DFT results

Compound & Symmetry & Case & Functional & Result & observed \\
\hline
TiV$_3$ & No. 63 & - & r2SCAN & lattice parameter a 6.170 Å; lattice parameter b 8.728 Å; c lattice constant 4.229 Å; volumetric mass density 5.854 g/cm3; average nearest-neighbor distance ⟨d$_{NN}$⟩ 2.562 Å; shortest nearest-neighbor distance 2.528 Å & - \\
A15 V3Ir & Pm-3n & W substituting for Ir, 1 in 8 & r2SCAN & lattice parameter a 4.764 Å; average distance from the dopant site to its 12 nearest neighbors 2.673 Å; volumetric strain based on volume per atom 0.530 % & - \\
ecandrewsite (O$_3$TiZn) & - & - & PBEsol & lattice parameter a 5.063 Å; c lattice constant 13.83 Å; volumetric mass density 5.232 g/cm3; average nearest-neighbor distance ⟨d$_{NN}$⟩ 1.899 Å; average distance between Zn and its 6 nearest neighbours 2.119 Å & a = 5.079, c = 13.927 Å (ilmenite), density = 5.16 g/cm³ \\
AuBi & No. 194 & - & r2SCAN & lattice parameter a 4.599 Å; c lattice constant 5.598 Å; volumetric mass density 13.15 g/cm3; average nearest-neighbor distance ⟨d$_{NN}$⟩ 2.900 Å; average distance between Bi and its 6 nearest neighbours 3.001 Å & - \\
Bi$_2$O$_2$Se$_3$Sr$_2$ & No. 12 & S on the Se site ($\mathrm{S_{Se}}$) (10-fold site), sublattice concentration 1/9 & r2SCAN & lattice parameter a 13.57 Å; lattice parameter b 4.092 Å; c lattice constant 9.561 Å; average distance from the dopant site to its 10 nearest neighbors 3.213 Å; volumetric strain based on volume per atom -0.921 % & - \\
Si35C33O2 & P3 & far pair & r2SCAN & lattice parameter a 8.148 Å; c lattice constant 12.61 Å; shortest O–O distance 5.100 Å & - \\
CuNi$_2$Sb & No. 225 & - & r2SCAN & lattice parameter a 5.924 Å; volumetric mass density 9.671 g/cm3; average nearest-neighbor distance ⟨d$_{NN}$⟩ 2.565 Å; shortest nearest-neighbor distance 2.565 Å & - \\
Ag$_2$Sr$_3$ & No. 148 & - & r2SCAN & lattice parameter a 10.01 Å; c lattice constant 18.57 Å & a = 9.962, c = 18.61 Å (diffraction) \\
AlSr & - & slab cut parallel to the (11$\bar{2}$0) plane, around 9 Å in thickness & PBEsol & lattice parameter a 7.738 Å; lattice parameter b 8.661 Å; average nearest-neighbor distance ⟨d$_{NN}$⟩ 2.955 Å; thickness excluding van der Waals radii 6.821 Å & - \\
CoPd3Zn4 & P4/mmm & - & r2SCAN & lattice parameter a 2.993 Å; c lattice constant 11.89 Å; volumetric mass density 9.974 g/cm3; average nearest-neighbor distance ⟨d$_{NN}$⟩ 2.564 Å; average distance between Co and its 8 nearest neighbours 2.489 Å & - \\
Cl$_4$Cs$_2$Pd & No. 123 & - & HSE06 & lattice parameter a 7.605 Å; c lattice constant 4.694 Å & a = 7.438, c = 4.656 Å (tetragonal) \\
Al$_6$As$_7$Ga & No. 119 & - & r2SCAN & lattice parameter a 4.017 Å; c lattice constant 39.68 Å & - \\
Ba2WO5 & Pnma & Ag substituting for W, 1 in 4 & r2SCAN & lattice parameter a 7.430 Å; lattice parameter b 5.743 Å; c lattice constant 11.51 Å; average distance from the dopant site to its 6 nearest neighbors 2.010 Å; volumetric strain based on volume per atom 0.055 % & - \\
Ba$_3$O$_9$ScTi$_2$ & No. 164 & - & r2SCAN & lattice parameter a 5.737 Å; c lattice constant 7.039 Å & - \\
HfIr$_3$Sc$_2$ & No. 123 & - & r2SCAN & lattice parameter a 3.139 Å; c lattice constant 10.33 Å; volumetric mass density 13.78 g/cm3; average nearest-neighbor distance ⟨d$_{NN}$⟩ 2.784 Å; shortest nearest-neighbor distance 2.783 Å & - \\
Nb$_2$Ru$_7$Ta$_2$Ti$_3$ & No. 6 & - & r2SCAN & lattice parameter a 7.149 Å; lattice parameter b 3.076 Å; c lattice constant 9.701 Å & - \\